TM predicts that Sn$_2$Pb$_3$Si$_3$ (Amm2) (+0.75% isotropic strain within the (001) plane) (remark: doubtful: the k-mesh, or the interpolation on it, may be too coarse) has a density of electronic states g(E) within roughly 0.2 eV on either side of the Fermi level of 0.144 states/eV per atom.
r2SCAN meta-GGA predicts that ScWRu (Imma) (constrained to the ScWFe lattice) has a density of electronic states g(E) within roughly 0.2 eV on either side of the Fermi level of 0.699 states/eV per atom.
BLYP predicts that K$_2$MoF$_6$ (P$\bar{3}$m1) has a density of electronic states g(E) within roughly 0.2 eV on either side of the Fermi level of 0.873 states/eV per atom, a spin polarization near E$_F$ of 100 % and a maximum spin magnetic moment on a single atom of 1.628 Bohr magnetons.
DFT-LDA predicts that L12 FePt$_3$ (Pm$\bar{3}$m) (+1.6% isotropic strain within the (001) plane) (remark: not the ground state) has a density of electronic states g(E) within roughly 0.2 eV on either side of the Fermi level of 1.285 states/eV per atom, a mean carrier speed at the Fermi energy of 2.950 10⁵ m/s, a spin polarization near E$_F$ of -41.33 %, a maximum spin magnetic moment on a single atom of 3.008 Bohr magnetons, an element-resolved orbital moment for the most magnetic element of 0.112 Bohr magnetons and a strain energy per atom of 6.645 meV atom⁻¹. As measured, unstrained FePt3 (Pm-3m) has an ordered moment of 3.3 μB (for Fe, neutron diffraction).